{"formula": "rhombohedral ScHf3Co8 intermetallic", "sg": "R3m, No. 160", "xc": "BLYP", "density of states within about 0.4 eV of the Fermi level [states/eV per atom]": 1.279}
{"formula": "tetragonal NpGa3 intermetallic", "sg": "P4/mmm, No. 123", "xc": "DFT-r2SCAN", "remark": "not the ground state", "density of states within about 0.4 eV of the Fermi level [states/eV per atom]": 0.899, "largest spin moment on one atom [μB]": 3.567, "lab value": "NpGa3 (Pm-3m): ordered moment 1.5 μB (for Np, Mössbauer spectroscopy)"}
{"formula": "tetragonal platinum copper phosphide Pt5CuP", "sg": "P4/mmm, No. 123", "case": "(001) in-plane biaxial strain of +1.5%", "xc": "r²SCAN-L", "density of states within about 0.2 eV of the Fermi level [states/eV per atom]": 0.805}
{"formula": "Y2Ni2Zn", "sg": "Immm", "xc": "SCAN+rVV10", "density of states within about 0.2 eV of the Fermi level [states/eV per atom]": 0.622}
{"formula": "monoclinic Sn3HfSSe7", "sg": "Cm, No. 8", "case": "ε_[010] = +0.5%, uniaxial", "xc": "DFT-HSE06", "calculated band gap [eV]": 0.56}
{"formula": "tetragonal copper oxide Cu4O3", "sg": "I4_1/amd, No. 141", "case": "(110) in-plane biaxial strain of -2.4%", "xc": "DFT-PBEsol", "density of states within about 0.4 eV of the Fermi level [states/eV per atom]": 0.441, "spin polarisation near the Fermi level [%]": 2.56, "largest spin moment on one atom [μB]": 0.250, "lab value": "Cu4O3 (I41/amd): ordered moment 0.46 μB (for Cu, on Cu²⁺, the only magnetic site, by neutron diffraction, on a natural single crystal)"}
{"formula": "orthorhombic thallium silver antimonide Tl2AgSb", "sg": "Amm2, No. 38", "xc": "DFT-PBEsol", "density of states within about 0.2 eV of the Fermi level [states/eV per atom]": 0.328}
{"formula": "triclinic C17H10FN3O2", "sg": "P-1, No. 2", "case": "under 3 GPa pressure", "xc": "rVV10", "longest distance from F to its first shell of neighbours [Å]": 1.378, "change in volume [%]": -12.06}
{"formula": "TiPdAu6", "sg": "C2/m", "case": "-1% uniaxial strain along [100]", "xc": "DFT-r2SCAN", "density of states within about 0.2 eV of the Fermi level [states/eV per atom]": 0.549, "energy relative to the unstrained cell [meV/atom]": 0.437, "uniaxial stress, positive in tension [GPa]": -0.825}
{"formula": "orthorhombic copper indium aluminum selenide Cu2InAlSe4", "sg": "Aem2, No. 39", "xc": "AK13", "remark": "doubtful", "hole mass (harmonic mean over directions) [m_e]": 0.794}
{"formula": "BaGd2S3", "sg": "C2/m", "case": "on the lattice of BaGd2Se3", "xc": "DFT-HSE06", "calculated band gap [eV]": 0.00}
{"formula": "C14H18Br2At2N2", "sg": "P-1", "case": "+0.75% uniaxial strain along [100]", "xc": "DFT-r2SCAN", "remark": "doubtful", "mean electron effective mass [electron masses]": 4.18}
{"formula": "GaAlPAs", "sg": "Pmm2", "xc": "GFN1-xTB (tight binding)", "volume [Å³ per atom]": 22.2}
{"formula": "tetragonal iron digermanide (FeGe2)", "sg": "P4/mmm, No. 123", "case": "spins antiparallel between neighbouring (100) planes", "xc": "AM05", "density of states within about 0.4 eV of the Fermi level [states/eV per atom]": 0.581, "largest spin moment on one atom [μB]": 0.084, "lab value": "FeGe2 (I4/mcm): ordered moment 1 μB (for Fe, 4.2 K, approximate)"}
{"formula": "tetragonal indium mononitride (InN)", "sg": "P4_2/mnm, No. 136", "xc": "HSEsol", "calculated smallest direct gap [eV]": 0.711, "hole mass (harmonic mean over directions) [m_e]": 0.190, "lab value": "InN (wurtzite, P63mc): band gap 0.7 eV (298 K, approximate)"}
{"formula": "monoclinic Pd2Ni3In2 intermetallic", "sg": "C2/m, No. 12", "xc": "DFT-PBEsol", "density of states within about 0.2 eV of the Fermi level [states/eV per atom]": 0.708}